First-principles data

triclinic ordered Mg0.5Cd0.25Zn0.25S in P1, no. 1 | HSE06 hybrid DFT | calculated E_gap: 3.2 eV
TaRh2 in Immm | PET-OMat-S (machine-learned potential) | shear modulus (VRH average): 72.85 GPa | VRH Young's modulus: 197.4 GPa | Poisson's ratio from the Hill-averaged bulk and shear moduli: 0.355 | aggregate compressional wave velocity VP: 4.824 km s⁻¹ | transverse elastic wave velocity in the polycrystal: 2.288 km s⁻¹ | Debye temperature ΘD from the average sound velocity: 308.1 K
Mg5Ni6Al in Immm | r2SCAN meta-GGA | bulk modulus B: 105 GPa
cubic RuTi3 in Fm-3m, no. 225 | BEEF-vdW | D(E) averaged from about 0.2 eV below to about 0.2 eV above EF: 1.299 states/eV per atom | mean carrier speed at the Fermi energy: 3.004 10⁵ m/s | spin polarisation near the Fermi level: -15.13 % | largest atomic spin magnetic moment: 1.037 Bohr magnetons
cubic UV2 in Fd-3m, no. 227 | N12 | cell volume per atom: 16 Å^3/atom
Mn2CoAl3 in P4/mmm | PET-OMat-S (machine-learned potential) | lowest optical phonon frequency at Γ (imaginary shown as negative): 146.2 cm-1
trigonal S2Se2Te2Zr3 in P-3m1, no. 164 | rev-vdW-DF2 | cell volume per atom: 26 Å^3/atom
rhombohedral Li6O6W in R-3, no. 148 | B1WC | calculated smallest valence-to-conduction band gap at the same k-point: 4.972 eV
tetragonal As2BeC in I-42d, no. 122 | LAK | calculated E_gap: 0.0 eV
LaY5As6 in C2/m, +2% biaxial strain in the (010) plane | DFT (PBEsol) | D(E) averaged from about 0.4 eV below to about 0.4 eV above EF: 0.138 states/eV per atom | E_strain: 9.053 meV per atom | average of the two in-plane principal stresses (tension taken as positive): 2.935 GPa
rhombohedral Na3Te4V in R3m, no. 160 | BEEF-vdW | elastic modulus C33: 26.35 GPa | elastic modulus C44: 6.99 GPa | Poisson's ratio from the Hill-averaged bulk and shear moduli: 0.359 | aggregate compressional wave velocity VP: 2.591 km s⁻¹ | transverse elastic wave velocity in the polycrystal: 1.214 km s⁻¹ | Debye temperature ΘD from the average sound velocity: 128.9 K
rhombohedral F6HgPb in R-3, no. 148, on the lattice of HgCrF6 | DFT (PBEsol) | calculated E_gap: 1.3 eV
AgFeS2 in P63/mmc | DFT (PBEsol) | cell volume per atom: 16 Å^3/atom [observed: AgFeS2 (I-42d): volume 20.04 Å³/atom (diffraction)]
tetragonal CaCu2GeSe4 in I-42m, no. 121 | PET-OMat-S (machine-learned potential) | shear modulus (VRH average): 13.99 GPa | VRH Young's modulus: 38.21 GPa | elastic modulus C11: 76.60 GPa | elastic modulus C12: 50.10 GPa | elastic modulus C13: 43.58 GPa | elastic modulus C33: 42.38 GPa
tetragonal Ag5Ta in P4/mmm, no. 123 | r2SCAN meta-GGA | E_f: 0.2 eV atom⁻¹
tetragonal AlPd6Ta in P4/mmm, no. 123 | PET-OMat-S (machine-learned potential) | lowest optical phonon frequency at Γ (imaginary shown as negative): 99.50 cm-1
trigonal ordered In0.5Ga0.5S0.5Se0.5 in P3m1, no. 156 | r2SCAN+D3(BJ) | E_f: -0.7 eV atom⁻¹
Zn8SeTe7 in Pmm2 | LAK (remark: doubtful: it includes the strain energy of another functional's geometry) | E_f: -0.6 eV atom⁻¹
Ni4Mo3WO16 in C2 | r2SCAN meta-GGA | E_f: -1.9 eV atom⁻¹
C10H10Br4 in P21/c, at 4 GPa | rVV10 | calculated smallest valence-to-conduction band gap at the same k-point: 2.461 eV
TiSSe in I212121, +2% uniaxial strain along [010] | HSE06 hybrid DFT | calculated E_gap: 1.7 eV
tetragonal Au2Nb3 in I4/mmm, no. 139, +3% uniaxial strain along [001] | DFT (PBEsol) | calculated E_gap: 0.0 eV
tetragonal ordered In0.75Ga0.25As0.75P0.25 in P4/mmm, no. 123, +2.4% biaxial strain in the (001) plane, other dimensions held | SCAN | D(E) averaged from about 0.2 eV below to about 0.2 eV above EF: 0.564 states/eV per atom
tetragonal Ag8Ni in I4/mmm, no. 139 | WC | calculated E_gap: 0.0 eV
orthorhombic BrF3K4 in Pmmm, no. 47 | SOGGA11 | cell volume per atom: 31 Å^3/atom
monoclinic AlLaO5Ti in C2/c, no. 15, -1.5% biaxial strain in the (001) plane | HSE06 hybrid DFT | me*: 3.39 m0
cubic NiTa7 in Im-3m, no. 229 | DFT (PBEsol) | bulk modulus B: 209 GPa
LaHfSbO6 in P312, +0.5% biaxial strain in the (11-20) plane | SevenNet-0 (machine-learned potential) | cell volume per atom: 15 Å^3/atom
triclinic MoSe6V2 in P1, no. 1, P1 order | PET-MAD-S 1.6 (machine-learned potential) (remark: doubtful: it includes the strain energy of another functional's geometry) | E_f: -0.7 eV atom⁻¹
orthorhombic Ag2Se3Sn in Cmc2_1, no. 36 | DFT (PBEsol) | cell volume per atom: 27 Å^3/atom
monoclinic Br5CaTi in C2/c, no. 15 | HISS (remark: doubtful) | me*: 2.81 m0
tetragonal GaRu4Sc2Tl in P4/mmm, no. 123 | vdW-DF2 | D(E) averaged from about 0.2 eV below to about 0.2 eV above EF: 1.302 states/eV per atom